Simulation summary

Within PBEsol, a (010)-oriented film of ordered Ba<sub>0.5</sub>Sr<sub>0.5</sub> (about 13 Å thick ({110} on the underlying cubic axes), with La for the outermost Ba) is found to have a mean nearest-neighbour distance of 3.867 angstrom, a vertical height h between the lowest and highest atoms of 10.03 angstrom and a nearest-neighbor distance between a substituted site and the rest of the film of 3.736 angstrom.
Within PET-OMAD-S (machine-learned potential), the point defect Bi<sub>Ti</sub> in tetragonal CHfNTi [I-4m2, #119] (1 in 8) is found to have a ΔE<sub>sub</sub> of 7.57 eV.
The point defect N<sub>O</sub> in sapphire (aluminum oxide) (1 in 24) was studied in PBE, where its ΔE<sub>sub</sub> equals 5.48 eV.
Within PET-MAD-S 1.6+D3(BJ) (machine-learned potential), a 2D slab of trigonal ordered In<sub>0.5</sub>Ga<sub>0.5</sub>Se<sub>0.5</sub>Te<sub>0.5</sub> [P3m1, #156] (3 layers) is found to have a cleavage energy E<sub>cl</sub> of 0.30 J m⁻².
Within r2SCAN, the point defect Al<sub>In</sub> in w-indium(III) nitride (1 in 18) is found to have an a of 3.524 angstrom, a c-axis lattice parameter of 5.689 angstrom, a ⟨d⟩ from the doped site to its 4 NNs of 1.933 angstrom and a ΔV<sub>atom</sub>/V<sub>atom</sub> of -2.179 %.
Within LDA, a 2D slab of rhombohedral BiSbTe<sub>3</sub> [R3m, #160] (2 layers) is found to have a calculated energy gap of 0.40 eV.
tetragonal N<sub>2</sub>NbTi [P4/mmm, #123] was studied in PBEsol, where its a equals 3.044 angstrom, its c-axis lattice parameter equals 4.295 angstrom, its crystal density equals 7.040 g/cm3, its mean nearest-neighbour distance equals 2.148 angstrom and its mean bond length at the N site for 6-fold coordination equals 2.151 angstrom.
The (10-10) face of trigonal N<sub>3</sub>NbZr<sub>2</sub> [P-3m1, #164] (11.0 Å film) was studied in optB88-vdW (remark: doubtful: it includes the strain energy of another functional's geometry), where its surface energy γ equals 2.70 J m⁻².
Within PET-OMAD-S (machine-learned potential), HfTi2N3 [Immm] is found to have a modulus of rigidity (Hill average) of 149.9 GPa and a VRH Young's modulus of 376.2 GPa.
Within r2SCAN, the point defect Ga<sub>Sn</sub> in orthorhombic ordered Sn<sub>0.25</sub>Ge<sub>0.75</sub> [Fmm2, #42] (1 in 8) is found to have a ΔE<sub>sub</sub> of -0.07 eV.
Measurements on Au (Fm-3m) find a volume of 16.96 Å³/atom (diffraction). face-centered cubic gold was studied in LDA, where its V/N equals 16.7 Å³/atom.
The point defect N<sub>O</sub> (next to 1 Ti) in tetragonal ordered PbZr<sub>0.5</sub>Ti<sub>0.5</sub>O<sub>3</sub> [P4mm, #99] (16.7% N) was studied in revPBE, where its total spin magnetic moment of the cell equals 1 Bohr magnetons and its largest local magnetic moment (spin contribution) equals 0.844 Bohr magnetons.
In the lab, TiO2 (phase not stated) shows an electron affinity of 4.1 eV (from conduction band minimum versus vacuum). The (010) face of orthorhombic TiO<sub>2</sub> (titania) [Pnma, #62] (5.5 Å film) was studied in HSE06, where its E<sub>vac</sub> − E<sub>CBM</sub> equals 3.74 eV.
Within PBEsol, the (010) face of orthorhombic CoNiSi<sub>2</sub> [Pmc2<sub>1</sub>, #26] (11.5 Å film) is found to have a mean nearest-neighbour distance of 2.234 angstrom, a distance between the top and bottom atomic planes of the slab of 10.51 angstrom and a shortest interatomic distance d<sub>min</sub> of 2.189 angstrom.
Within PBE, a neutral Mg vacancy (4-fold site) in Mg2Sn3O8 [P63mc] (26-atom cell) is found to have a calculated largest spacing between adjacent energy levels near the Fermi level of 1.831 eV and a calculated highest occupied to lowest unoccupied eigenvalue gap of 0.119 eV.
The (110) face of fcc iridium (8.2 Å film) was studied in PBE, where its surface energy γ equals 2.91 J m⁻².